Simulation summary

formula; symmetry; case; functional; remark; result; experiment
Pd6LaAs; P4/mmm; -; SCAN; -; density of states N(E) averaged over approximately EF ± 0.2 eV 0.425 states/eV per atom; -
Zn4Cu3Ag; P4/mmm; uniaxially strained by +1.5% along [001], zero transverse strain; DFT-r2SCAN; -; "density of states N(E) averaged over approximately EF ± 0.2 eV 0.242 states/eV per atom; total energy per atom referenced to zero strain 1.363 meV per atom; uniaxial stress (+ tensile, − compressive) 2.069 GPa"; -
Pb2SrTe3; Immm; -; DFT (LDA); -; "aggregate shear-wave velocity VS 1.839 km/s; Debye temperature ΘD from the average sound velocity 188.9 K"; -
AgCuRb4P2; Cm; -; PET-OMat-S (machine-learned potential); -; bulk modulus K 18 GPa; -
Mn7Ge; Fm-3m; -; DFT-r2SCAN; -; "density of states N(E) averaged over approximately EF ± 0.2 eV 0.974 states/eV per atom; near-EF spin polarization -61.70 %; G_VRH 34.68 GPa; E_VRH 81.00 GPa; C11 55.65 GPa; C12 33.13 GPa"; -
ordered Sc4FeIn0.5Ga2.5; I4/mmm; -; DFT-r2SCAN; -; average volume per atom 18.1 A^3/atom; -
Ag4MgAs2; R-3m; -; vdW-DF-cx; doubtful: it includes the strain energy of another functional's geometry; heat of formation -0.06 eV per atom; -
Bi2Zr3LuLa4Sb2; C2; -; DFT-r2SCAN; -; density of states N(E) averaged over approximately EF ± 0.4 eV 1.197 states/eV per atom; -
SiSe2; P-3m1; -; DFT (LDA); -; average volume per atom 20.7 A^3/atom; SiSe2 (Ibam): volume = 28.28 Å³/atom (diffraction)
CuSbSeTe; R-3m; -; PET-OMat-S+D3(BJ) (machine-learned potential); -; lowest zone-center optical phonon frequency (negative if imaginary) 17.29 cm⁻¹; -
Rh3Te4; C2/m; -; PET-OMat-S (machine-learned potential); -; heat of formation -0.38 eV per atom; -
face-centered cubic Xe; -; -; rVV10; -; average electron effective mass 0.35 mₑ; -